Ta₁₁WSi₂₄(110) slab [C2, #5] by r²SCAN -> specific surface energy 2.14 J/m^2
ZrNiGa [P-62m, #189] by GGA-PBEsol -> heat of formation -0.70 eV per atom
AgInW2O8 [P2/c] by r²SCAN -> magnetization M 0.00 μB per atom
NaNdTiO4 [P-421m] by r²SCAN (remark: 4f moments left out) -> magnetization M 0.00 μB per atom
Ge₂Te₃(10-13) slab [P-31m, #162] by r2SCAN+D4 -> specific surface energy 0.21 J/m^2
RbPtSi [Pnma, #62], neutral Pt vacancy by r²SCAN -> net magnetic moment of the vacancy supercell relative to the pristine supercell 0.00 μ_B
BiCu₈In₄Al₄Te₁₅ [P1, #1] by HSEsol -> density 5.88 g cm⁻³, E_compound − E_competing phases 38 meV/atom
PbFCl-type LaSeF [P4/nmm] by r²SCAN -> magnetization M 0.00 μB per atom
brookite TiO₂, interstitial Cu atom by the study of a defect (r2SCAN, against HSE06's band edges) -> defect formation enthalpy at mid-gap EF under the growth conditions most favourable to the defect 0.15 eV, midgap interstitial formation energy E_form relative to the elemental phase 0.15 eV
YTa₃N₆ [P2₁/m, #11] by r²SCAN -> atomic volume 11.4 Å3/atom
Ta6S [P-1] by r2SCAN+rVV10 -> atomic volume 17.3 Å3/atom; vs expt.: volume 17.26 Å³/atom (diffraction)
Mg₂HgCdSe₄(001) slab [I-42m, #121] by r2SCAN+rVV10 -> χ (semilocal DFT) 4.53 eV, ionisation potential from a semi-local functional 6.03 eV
Ti4MoGe3 [I4/mcm] by r²SCAN -> heat of formation -0.66 eV per atom
zircon-type LuVO₄(100) slab, slab: large by RPBE -> DFT-RPBE OH adsorption energy 2.23 eV
La3Ir3O11 [Pn-3] by r²SCAN (remark: the magnetic order is undecided) -> largest local moment 0.49 μ_B, saturation magnetic polarisation Js 0.00 T, magnitude of the spin polarisation P at the Fermi energy 0.00 %, min(E_non-FM) − EFM -25 meV per magnetic atom
Ti₂NbSn [Fm-3m, #225] by r²SCAN (remark: the magnetic order is undecided) -> largest local moment 0.43 μ_B, saturation magnetic polarisation Js 0.00 T, magnitude of the spin polarisation P at the Fermi energy 0.00 %, min(E_non-FM) − EFM -1 meV per magnetic atom